Calculated properties

SrRh2GeP in I4mm by r2SCAN+rVV10 -> density of states within about 0.2 eV of the Fermi energy 0.482 states/eV per atom
LiAgTaNbO6 in R3 by HSE06 -> heat of formation -2.35 eV per atom
ordered Al0.25Ga0.75O in P1 by B3LYP -> calculated energy band gap 3.52 eV
NaGaS2 in P-3m1 by evGW0@r2SCAN -> calculated energy band gap 3.12 eV
Ba3N2 in R-3c by r2SCAN -> density ρ 5.518 g cm⁻³, average distance from each atom to its closest neighbor 2.706 angstrom, lattice constant a 7.047 angstrom, unit-cell parameter c 18.47 angstrom, average Ba-site bond length (4 nearest neighbors) 2.804 angstrom [observed: Ba3N2 (phase not stated): density 4.78 g/cm³ (298 K)]
GaAl5SbAs5 in P3m1 by SevenNet-l3i5 (machine-learned potential) (remark: without LO-TO splitting) -> highest optical phonon frequency at Γ 353 cm⁻¹
BiO2 in C2/c by HSE06 (remark: doubtful: this method may have relaxed the cell to another structure than the given one) -> calculated direct band gap 2.344 eV [observed: optical gap 2.0 eV (at an unstated temperature)]
SrMgAg2Si2 in P-3m1 by PBEsol -> intrinsic resistivity at 300 K 19.7 uOhm cm
CdNi2AuN in P4/mmm by PET-OMat-S (machine-learned potential) -> C44 9.82 GPa, ν_VRH 0.403
BaCo2O6 in P-31m by PBEsol+DMFT -> long-time d-shell moment in the paramagnet (maximum over sites) 1.111 μB, instantaneous d-shell moment (maximum over sites) 1.881 μB, quasiparticle mass enhancement 2.150
Cd4SnGeO8 in C2/m by HSE12 -> bulk elastic modulus 144 GPa
TaZr3CN3 in Pmm2 by PET-OMat-S (machine-learned potential) -> atomic volume 11.9 Å^3/atom
RbCsCd2As2 in P-3m1 by HSE06 -> calculated energy band gap 0.40 eV
Cs2Mg2AsSb in P4mm by N12 -> C13 7.27 GPa, C33 12.45 GPa, C44 7.57 GPa, ν_VRH 0.171, polycrystalline P-wave velocity 2.644 km/s, vt (polycrystal) 1.666 km/s
LiCuInAlTe4 in I-4, uniaxial ε_[110] = +3%, ε⊥ = 0 by PBEsol (remark: without LO-TO splitting) -> highest optical phonon frequency at Γ 341 cm⁻¹
BaMg2Au2 in I4/mmm by HSE12s -> bulk elastic modulus 44 GPa
TiIr6Rh in Fm-3m by revTPSS (remark: doubtful) -> density of states within about 0.2 eV of the Fermi energy 0.719 states/eV per atom
LuIn2AuO6 in P-1 by SCAN+rVV10 -> effective mass of electrons 0.96 m_e
SrPb4S5 in Immm by MACE-MPA-0 (machine-learned potential) -> atomic volume 27.4 Å^3/atom
Ni2CuAl2 in P3m1 by PBEsol (remark: without LO-TO splitting) -> highest optical phonon frequency at Γ 401 cm⁻¹
ScMoFe4 in F-43m by r2SCAN (remark: doubtful) -> atomic volume 13.7 Å^3/atom
CaSc2Ir3 in P4/mmm by r2SCAN (remark: without LO-TO splitting) -> highest optical phonon frequency at Γ 320 cm⁻¹
In2SbTe in P4/mmm by PBEsol -> bulk elastic modulus 54 GPa
MgHfZn2 in Fm-3m by TPSS -> atomic volume 16.9 Å^3/atom
Ag2In in Cmcm, +1.5% biaxial strain in the (001) plane, other dimensions held by r2SCAN (remark: doubtful: the k-mesh, or the interpolation on it, may be too coarse) -> lowest zone-centre optic mode frequency (negative when imaginary) 58.98 cm⁻¹
TaMoN2 in Pmn21 by HSE06 -> density of states within about 0.2 eV of the Fermi energy 0.328 states/eV per atom
WO3 in Pbcm, uniaxial ε_[100] = +1.5%, ε⊥ = 0 by HISS+SOC -> calculated direct band gap 3.245 eV [observed: unstrained WO3 (P21/c): smallest direct gap 3.5 eV (direct optical gap, photoelectrochemical)]
K2LiInF6 in Fm-3m by r2SCANh -> calculated energy band gap 7.57 eV
ordered Si0.5Ge0.5 in P21, uniaxial strain ∥ [100]: -3% by r2SCAN -> lattice constant a 5.632 angstrom, b-axis lattice constant 6.996 angstrom, unit-cell parameter c 5.832 angstrom, density ρ 4.367 g cm⁻³, average distance from each atom to its closest neighbor 2.386 angstrom, shortest Ge–neighbor distance in the first coordination shell 2.375 angstrom
Ca2ThS4 in Cmmm by r2SCAN+D3(BJ)-ATM -> effective mass of electrons 0.63 m_e
Ti3P in Pm-3n by HSE06 -> calculated energy band gap 0.00 eV
ordered Ti0.25Zr0.75N in Pmmm by HSE06 -> density of states within about 0.2 eV of the Fermi energy 0.308 states/eV per atom